DFT results

## (100)-oriented NiIrCaP2 surface [I-4m2, tetragonal], 9.9-Å-thick slab
DFT (PBEsol) results
calculated energy band gap: 0.0 eV

## (010)-oriented Cu2ThBa2S5 surface [C2/m, monoclinic], 6.1-Å-thick slab
r2SCAN meta-GGA results
calculated energy band gap: 0.6 eV
measured: bulk Cu2ThBa2S5 (C2/m): band gap = 1.86 eV (single crystal, single-crystal optical measurement)

## MgGaNO [Pca21]
r2SCAN+SOC results
calculated energy band gap: 2.6 eV

## LiAg3Cd2Ge2Se6Te2 [P1]
HSE06 hybrid DFT results
calculated energy band gap: 0.9 eV

## NiPdPt2Mn6 [P4mm, tetragonal]
N12 results
remark: doubtful
calculated energy band gap: 0.0 eV

## (100)-oriented In5Pt surface [P2_1/m, monoclinic], 12.5-Å-thick slab
r2SCAN meta-GGA results
calculated energy band gap: 0.0 eV

## (10-10)-oriented AlCo4W surface [P-3m1, trigonal], 4.0-Å-thick slab
HSE06 hybrid DFT results
calculated energy band gap: 0.0 eV

## SrLaCuSe3 [P21/m], (010) surface, 10.3 Å film
DFT (PBEsol) results
calculated energy band gap: 1.1 eV

## CuPd2Fe, film, in (100) orientation,, film thickness ca. 8 Å, Miller indices {110} referred to the underlying tetragonal lattice
DFT-LDA results
calculated energy band gap: 0.0 eV

## MoGaO4F [P4/nmm, tetragonal]
HSE06 hybrid DFT results
calculated energy band gap: 4.6 eV

## (11-20)-oriented AlIn4As3Sb2 surface [R3m, rhombohedral], 8.7-Å-thick slab
HSE12 results
calculated energy band gap: 1.7 eV

## SnRbCl3 [P2_1/m, monoclinic]
HSEsol results
calculated energy band gap: 3.8 eV

## V3NbO10 [Pm, monoclinic]
HSE06+D3 results
calculated energy band gap: 3.0 eV

## (100)-oriented Cd2BeSeTe2 surface [Imm2, orthorhombic], 8.4-Å-thick slab
HSEsol results
calculated energy band gap: 2.2 eV

## (001)-oriented SrSeO4 surface [I4_1/a, tetragonal], 6.1-Å-thick slab
HLE17 results
calculated energy band gap: 4.6 eV

## K4CdBi2 [R-3m], (11-20) surface, 12.2 Å film
N12-SX results
calculated energy band gap: 0.8 eV

## Zn2Cu2Ca [I4/mmm, tetragonal]
r2SCAN meta-GGA results
calculated energy band gap: 0.0 eV

## WNbS3Se [P2_1/m, monoclinic], 2D sheet, layer count 2
rVV10 results
calculated energy band gap: 0.0 eV

## (100)-oriented Ga2BN3 surface [Imm2, orthorhombic], 8.8-Å-thick slab
DFT (PBEsol) results
calculated energy band gap: 2.0 eV

## (11-20)-oriented PbCs2F6 surface [P-3m1, trigonal], 9.6-Å-thick slab
DFT (PBEsol) results
calculated energy band gap: 3.4 eV

## (10-10)-oriented AlBa2 surface [P-62m, hexagonal], 15.2-Å-thick slab
DFT-LDA results
calculated energy band gap: 0.0 eV

## Na2ThP2 [P-3m1], (10-11) surface, 10.1 Å film
HSEsol results
calculated energy band gap: 1.8 eV

## MgCaBa6, film, in (100) orientation,, ~10 Å slab cut parallel to {110} of the tetragonal parent structure, with Y occupying the outermost Ca sites
HSE06 hybrid DFT results
calculated energy band gap: 0.0 eV

## TiTaZnC, (11-20) film, about 9 Å thick (on the ordered crystal's own axes), with Hf for the outermost Ti
HSE12s+SOC results
calculated energy band gap: 0.0 eV